At the DFT (PBEsol) level, CaF2 (space group Fm-3m) (-1% biaxial strain in the (001) plane) (remark: without LO-TO splitting) shows a maximum zone-center phonon frequency (no LO-TO splitting) of 332 1/cm. As measured, unstrained CaF2 (fluorite, Fm-3m) has a highest zone-centre phonon of 323 cm⁻¹ (single crystal, 300 K, Raman spectroscopy). According to DFT (r2SCAN), InAlPSb (space group R3m) (+2% biaxial strain in the (0001) plane) (remark: without LO-TO splitting) has a maximum zone-center phonon frequency (no LO-TO splitting) of 411 1/cm. At the PET-OMat-S (machine-learned potential) level, Pt2NiSi6 (space group P-3m1) (remark: without LO-TO splitting) shows a maximum zone-center phonon frequency (no LO-TO splitting) of 343 1/cm. According to GFN1-xTB (tight binding), BN (boron nitride) (space group P-6m2, #187) (-0.5% uniaxial strain along [11-20]) (remark: without LO-TO splitting) has a maximum zone-center phonon frequency (no LO-TO splitting) of 1269 1/cm. Measurements on unstrained BN (hexagonal, AA' stacking, P63/mmc) find a highest zone-centre phonon of 1367 cm⁻¹ (infrared spectroscopy). At the DFT (r2SCAN) level, SnSi7 (space group Amm2) (+2% biaxial strain in the (001) plane) (remark: without LO-TO splitting) shows a maximum zone-center phonon frequency (no LO-TO splitting) of 480 1/cm. At the MACE-MPA-0 (machine-learned potential) level, IrAl2 (space group P4/mmm, #123) (+1.5% uniaxial strain along [110], other dimensions held) (remark: without LO-TO splitting) shows a maximum zone-center phonon frequency (no LO-TO splitting) of 347 1/cm. According to rVV10, ottemannite tin sesquisulfide (remark: without LO-TO splitting) has a maximum zone-center phonon frequency (no LO-TO splitting) of 294 1/cm. At the PBE+D3(BJ) level, Ga2TeSe (space group P-6m2) (at 4 GPa) (remark: without LO-TO splitting) shows a maximum zone-center phonon frequency (no LO-TO splitting) of 313 1/cm.